Calculated properties

## Al2SbAs (P4/mmm)
RPA@r²SCAN results
remark: doubtful: the cell and its end members may not have kept one structure
energy of mixing from AlAs and AlSb in the Fm-3m structure: 70.00 meV/atom

## GaAl2N3 (P3m1), at 1.5 GPa
GGA-PBEsol results
computed band gap: 2.97 eV
experimental value: GaAl2N3 (alloy, P63mc): band gap = 4.87 eV (film, optical transmittance and reflectance)

## tetragonal LiRu2B2 (P4/mbm, no. 127)
GGA-PBEsol results
elastic constant C33: 584.4 GPa
elastic constant C44: 170.4 GPa
Poisson's ratio (Hill average): 0.269
longitudinal speed of sound in a polycrystal: 7.358 km/s
transverse speed of sound in a polycrystal: 4.138 km/s
elastic Debye temperature: 648.1 K

## tetragonal Sr2RuN2 (I4/mmm, no. 139)
MACE-MPA-0 (machine-learned potential) results
bulk modulus: 62 GPa

## Sb4Se4TeS (P2/m), -1.5% biaxial strain in the (001) plane
r²SCAN+D3(BJ) results
lowest optical phonon at the zone centre (negative if imaginary): -25.24 cm⁻¹

## trigonal NbWS3Se (P3m1, no. 156)
r²SCAN+D3(BJ) results
elastic constant C33: 59.65 GPa
elastic constant C44: 12.23 GPa
Poisson's ratio (Hill average): 0.250

## monoclinic InBiO4 (P2/c, no. 13)
SOGGA11 results
lowest optical phonon at the zone centre (negative if imaginary): 102.0 cm⁻¹

## K2NaBi (P63/mmc), -1% biaxial strain in the (0001) plane
r²SCAN results
energy relative to the unstrained cell: 0.924 meV/atom
mean in-plane stress, positive in tension: -0.380 GPa

## monoclinic CsInTe2 (C2, no. 5)
r²SCAN results
electron effective mass: 1.27 electron masses

## MgCd4S5 (R3m)
r²SCAN results
hole mass (harmonic mean over directions): 0.458 m_e

## cubic TiNH (F-43m, no. 216), fixed ZrNH cell
HSE results
remark: without LO-TO splitting
highest zone-center phonon: 868 cm⁻¹

## Mg2ScSn (P4/mmm)
r²SCAN results
lattice constant a: 4.356 Å
lattice constant c: 4.568 Å
density: 4.066 g/cm³
mean distance to the nearest neighbour: 3.080 Å

## α-copper indium diselenide
r²SCANh results
computed smallest direct gap: 0.633 eV
experimental value: band gap = 1.04 eV (chalcopyrite, single crystal, 300 K, spectroscopic ellipsometry)

## tetragonal Ta8Ag (I4/mmm, no. 139)
GGA-PBEsol results
remark: without LO-TO splitting
highest zone-center phonon: 179 cm⁻¹

## MgLiAgTiSe4 (I-4)
PET-MAD-S 1.6 (machine-learned potential) results
bulk modulus: 40 GPa

## rhombohedral MnHfH6 (R-3m, no. 166)
r²SCAN+rVV10 results
magnetic moment: 0.12 μB per atom